Simulation summary

Compound & Symmetry & Case & Method & Result & measured \\
\hline
VP2O6 & C2/c & - & r²SCAN+U & theoretical band gap 2.97 eV & - \\
Na$_2$Si$_5$O$_{11}$ & Cmc2$_1$, No. 36 & - & HSE06 & theoretical band gap 6.68 eV & - \\
Rh$_2$CoAl & Fm$\bar{3}$m, No. 225 & - & r2SCAN & largest atomic moment 2.23 μB; magnetisation 0.69 T; size of the spin polarisation at Fermi level 81 %; lead of parallel spins over the best other order 66.5 meV per magnetic atom & - \\
Mn$_2$AgAl & P4/mmm, No. 123 & - & r2SCAN & net magnetic moment 0.00 μB/atom & - \\
Cs$_4$BaCaH$_8$ & Cmmm, No. 65 & - & r2SCAN & shear modulus 9 GPa; Young's modulus 23 GPa & - \\
Hf$_3$BN & P2$_1$/m, No. 11 & (10$\bar{2}$) surface plane & r2SCAN & surface energy 2.22 J/m2 & - \\
B2 NiBe & - & (110) surface plane, sites: 2 & the study of adsorption in the RPA (on RPBE's orbitals and structures) & energy of CO on one atom less that at its best other site, in the RPA -0.14 eV & - \\
SrAgAlGe$_2$ & I$\bar{4}$m2, No. 119 & - & r2SCAN & density 5.71 g/cm³; energy above competing phases 67 meV/atom; cohesive energy 3.56 eV/atom; states at Fermi level 0.41 per eV per atom & - \\
NaAg$_3$HfTe$_4$ & P$\bar{4}$3m, No. 215 & - & DD-r²SCANH with spin-orbit coupling & theoretical band gap 2.81 eV & - \\
Sc$_8$HfB$_{12}$N$_2$F & P$\bar{3}$m1, No. 164 & - & PBEsol & shear modulus 161 GPa; Young's modulus 374 GPa & - \\
LiMg4Zn2AlTe8 & I-4m2 & - & r2SCAN & bulk modulus 37 GPa & - \\
Ba$_4$Sr$_5$Mn$_8$TiO$_{27}$ & R3m, No. 160 & - & r2SCAN & lead of parallel spins over the best other order -126.1 meV per magnetic atom & - \\
Ra$_2$CeRuO$_6$ & Fm$\bar{3}$m, No. 225 & - & r2SCAN & largest atomic moment 1.15 μB; magnetisation 0.00 T; lead of parallel spins over the best other order -9 meV per magnetic atom & - \\
CuReO$_4$ & Pnma, No. 62 & (101) surface plane & r²SCAN+U+rVV10 & surface energy 0.46 J/m2 & - \\
Th$_2$ScSi$_2$ & P4/mbm, No. 127 & - & r2SCAN & shear modulus 51 GPa; Young's modulus 130 GPa & - \\
RhZnP & Pnma, No. 62 & - & r2SCAN & density 7.75 g/cm³; energy above competing phases 161 meV/atom; cohesive energy 3.87 eV/atom; states at Fermi level 0.62 per eV per atom & - \\
NaNbO3 & R3c & - & r2SCAN & volume 11.9 Å³/atom & volume 11.93 Å³/atom (84 K, diffraction) \\
Li$_{15}$Hf$_8$N$_{16}$ & P3m1, No. 156 & H at an interstitial site & r2SCAN & binding energy of one added H atom 1.24 eV; volume that one added H atom takes up 1.8 Å³; change of the cell's net moment with one H atom added 0.00 μB & - \\
weberite Ca$_2$Sb$_2$O$_7$ & - & - & derived from the study of a defect (r²SCAN, against HSE06's band edges), and from the study of self-trapping (r²SCAN, with the carrier's self-interaction removed) & cost of replacing a hole by a proton -1.35 eV & - \\
Ti$_6$C$_2$O & P4$_2$/mnm, No. 136 & (113) surface plane & r2SCAN & surface energy 2.50 J/m2 & - \\
MoAg$_{55}$Al$_8$ & P4/mmm, No. 123 & - & revTPSS & density 9.86 g/cm³; states at Fermi level 0.29 per eV per atom & - \\
Sc$_2$Hf$_{14}$Ga$_5$C$_{10}$Br & P$\bar{6}$m2, No. 187 & - & r2SCAN & share of the equilibrium shape on its main form of face 72 %; formation energy of a 5 nm particle -0.799 eV per atom; sphericity of the equilibrium shape 0.61 & - \\
PbHfS3 & Pnma & (001) surface & r2SCAN & surface energy 0.15 J/m2 & - \\
NbPd & Pnma, No. 62 & - & LDA & bulk modulus 216 GPa & - \\
Fe$_{13}$Cu$_2$Si$_4$ & Cmcm, No. 63 & - & r2SCAN & net magnetic moment 1.61 μB/atom & - \\
Co$_3$Sb$_4$O$_6$F$_6$ & R3, No. 146 & - & r²SCAN+U & net magnetic moment 0.00 μB/atom & - \\
La$_8$Ta$_6$SiTeO$_{32}$ & P1, No. 1 & (111) surface plane & r2SCAN & surface energy 1.03 J/m2 & - \\
Lu2ReRu3 & P63/mmc & (10-12) surface & r2SCAN & surface energy 2.19 J/m2 & - \\
LuTa$_4$Re$_3$Os$_2$ & R$\bar{3}$m, No. 166 & - & r2SCAN & formation energy -0.42 eV/atom & - \\
LiCuO2 & P21/c & - & r2SCAN & theoretical band gap 1.08 eV & - \\
rock-salt MnN & - & (211) surface plane & r2SCAN & work function 4.71 eV & - \\
A15 Nb$_3$Ge & - & - & r2SCAN & shear modulus 58 GPa; Young's modulus 158 GPa & - \\